DFT-r2SCAN run on NaMoTl2F6 (No. 225) finished: wavenumber of the lowest-lying optical phonon at the Brillouin zone centre (negative if imaginary) = 25.94 cm-1
DFT-PBEsol run on Ta2W4Ti (No. 166) finished: C33 = 384.9 GPa, C44 = 83.47 GPa, VRH Poisson's ratio = 0.350, polycrystalline longitudinal elastic wave velocity vl = 4.661 km s⁻¹, transverse elastic wave velocity in the polycrystal = 2.239 km s⁻¹, Debye temperature derived from elastic moduli = 296.5 K
GFN1-xTB (tight binding) run on B5N4As (No. 82) finished: C13 = 170.3 GPa, C33 = 552.5 GPa, C44 = 298.2 GPa, VRH Poisson's ratio = 0.173, Vickers hardness predicted by an empirical model = 37.41 GPa, polycrystalline longitudinal elastic wave velocity vl = 12.16 km s⁻¹
DFT-HSE06 run on LaRu2P2 (No. 69) finished: density of states N(E) averaged over approximately EF ± 0.4 eV = 0.370 states/eV per atom, maximum phonon frequency at Γ (simulation cell) = 408.0 cm-1
DFT-r2SCAN run on Pb3MgS3Se (R3m) finished: E_form = -0.9 eV atom⁻¹
DFT-HSE06 run on Ca2VO3 (C2/m) finished: computed electronic band gap = 2.9 eV
DFT-HSE06 run on Mg2Si (Fm-3m), +1% uniaxial strain along [111] finished: cell volume per atom = 21 Å3/atom [expt.: unstrained Mg2Si (Fm-3m): volume 21.22 Å³/atom (diffraction)]
DFT (LDA) run on MnFe2Ni (No. 139) (remark: doubtful) finished: magnetic moment per atom = 0.5 μB per atom
DFT-PBEsol run on Ti2Sn (No. 194), +3% biaxial strain parallel to (0001) (remark: without LO-TO splitting) finished: ω_max(Γ) = 297 cm-1
DFT-r2SCAN run on Cs2PbCl2At2 (No. 139), pressure: 1.5 GPa finished: wavenumber of the lowest-lying optical phonon at the Brillouin zone centre (negative if imaginary) = 23.02 cm-1, mean clamped-ion dielectric constant = 3.940, n_avg (long-wavelength limit, mean over directions) = 1.985
DFT-PBEsol run on Sr2PtAl (No. 160) (remark: without LO-TO splitting) finished: ω_max(Γ) = 305 cm-1
DFT-r2SCAN run on BaAg2SiTe3Se (Cm) (remark: doubtful) finished: electron effective mass = 0.43 m0
PET-OMat-S (machine-learned potential) run on AgScGa (No. 194) finished: C11 = 83.17 GPa, C12 = 106.2 GPa, C13 = 29.22 GPa, C33 = 177.3 GPa, C44 = 13.53 GPa
GW (G0W0@HSE06) run on BaAl2SiSe6 (No. 1), +2.4% biaxial strain parallel to (010) finished: computed min. direct gap = 4.198 eV
DFT-r2SCAN run on HfV3P2 (No. 107), -0.75% biaxial strain parallel to (110) finished: density of states N(E) averaged over approximately EF ± 0.2 eV = 0.706 states/eV per atom, strain energy per atom = 2.332 meV/atom, mean in-plane normal stress in the tension-positive convention = -3.634 GPa
DFT (LDA) run on chalcopyrite zinc germanium diphosphide, +0.5% biaxial strain parallel to (110) finished: cell volume per atom = 19 Å3/atom [expt.: unstrained ZnGeP2 (I-42d): volume 20.05 Å³/atom (diffraction)]
DFT-r2SCAN run on Al2B3N5 (No. 44), pressure: 3 GPa (remark: without LO-TO splitting) finished: ω_max(Γ) = 1076 cm-1
MACE-MPA-0 (machine-learned potential) run on Ga5In3Sb8 (P3m1) finished: C44 = 20.28 GPa, VRH Poisson's ratio = 0.287, Vickers hardness predicted by an empirical model = 3.413 GPa, polycrystalline longitudinal elastic wave velocity vl = 3.743 km s⁻¹, transverse elastic wave velocity in the polycrystal = 2.047 km s⁻¹, Debye temperature derived from elastic moduli = 213.9 K
mBJ run on gallium orthovanadate (No. 63) finished: computed electronic band gap = 3.9 eV
DFT-PBEsol run on MgY2Rh2 (Immm), at 6 GPa (remark: without LO-TO splitting) finished: ω_max(Γ) = 354 cm-1
DFT-HSE06 run on MgAg2SnTe4 (No. 82), [100] axis strained uniaxially by +2.4% (remark: without LO-TO splitting) finished: ω_max(Γ) = 247 cm-1
LAK run on Ga2AlPBi2 (Imm2) finished: density of states N(E) averaged over approximately EF ± 0.2 eV = 0.019 states/eV per atom
HISS run on Fe6InPb5 (No. 44) finished: computed electronic band gap = 0.0 eV
r2SCAN+SOC run on V3W5 (No. 123) finished: computed electronic band gap = 0.0 eV
DFT-r2SCAN run on WRh2Al (No. 123) finished: Debye temperature derived from elastic moduli = 478.0 K
MACE-MPA-0 (machine-learned potential) run on WPtCd (No. 129), -1.5% biaxial strain parallel to (001) (remark: without LO-TO splitting) finished: ω_max(Γ) = 168 cm-1
DFT-PBEsol run on CaScTaPt2 (No. 119) finished: E_form = -0.7 eV atom⁻¹
DFT-PBEsol run on ScAl5N6 (No. 156), -3% biaxial strain parallel to (0001) finished: cell volume per atom = 11 Å3/atom
vdW-DF2 run on NbTaC (No. 11) finished: computed electronic band gap = 0.0 eV
DFT (LDA) run on InGa2N2As (No. 156), +3.6% biaxial strain parallel to (10-10) finished: computed electronic band gap = 0.0 eV
MN15 run on Ba3SrTa2O9 (No. 164) finished: cell volume per atom = 15 Å3/atom [expt.: Ba3SrTa2O9 (P63/mmc): volume 16.34 Å³/atom (diffraction)]
r2SCAN+D3(BJ) run on cubic calcium difluoride, (110) biaxial strain, ε∥ = +3%, ε⊥ = 0 finished: strain energy per atom = 14.57 meV/atom, mean in-plane normal stress in the tension-positive convention = 5.451 GPa